Benchmark for C6H18HgMnN4Sb2Se5 (P-1)

Volume. Calculations give 12.45 Å³/atom with r2SCAN+rVV10. Experiment gives 12.73 Å³/atom (296 K, diffraction).